First-principles data

famatinite Cu3S4Sb (space group I-42m) by DFT (r2SCAN) (remark: without LO-TO splitting) -> maximum zone-center phonon frequency (no LO-TO splitting) 317 cm^-1; vs measured: Cu3S4Sb (I-42m): highest zone-centre phonon = 344 cm⁻¹ (film, Raman)
intermetallic La2PtCu (space group Amm2) by DFT (PBEsol) (remark: without LO-TO splitting) -> maximum zone-center phonon frequency (no LO-TO splitting) 138 cm^-1
zinc aluminum zirconium nitride ZnAl2ZrN4 (space group Pm) by DFT (r2SCAN) (remark: without LO-TO splitting) -> maximum zone-center phonon frequency (no LO-TO splitting) 761 cm^-1
magnesium cadmium zinc sulfide MgCd4ZnS6 (space group P3m1) by PET-MAD-S 1.6 (machine-learned potential) (remark: without LO-TO splitting) -> maximum zone-center phonon frequency (no LO-TO splitting) 384 cm^-1
Ba2InTaO6 (space group Fm-3m) by DFT (r2SCAN) (remark: without LO-TO splitting) -> maximum zone-center phonon frequency (no LO-TO splitting) 817 cm^-1
yttrium aluminum nitride YAlN2 (space group P3m1) by MACE-MPA-0 (machine-learned potential) (remark: without LO-TO splitting) -> maximum zone-center phonon frequency (no LO-TO splitting) 653 cm^-1
LaC3O6H3 (space group R3m), using the LuC3O6H3 cell parameters by DFT (r2SCAN) (remark: without LO-TO splitting) -> maximum zone-center phonon frequency (no LO-TO splitting) 3117 cm^-1
CaScNi2Al4 (space group Amm2) by DFT (PBEsol) (remark: without LO-TO splitting) -> maximum zone-center phonon frequency (no LO-TO splitting) 362 cm^-1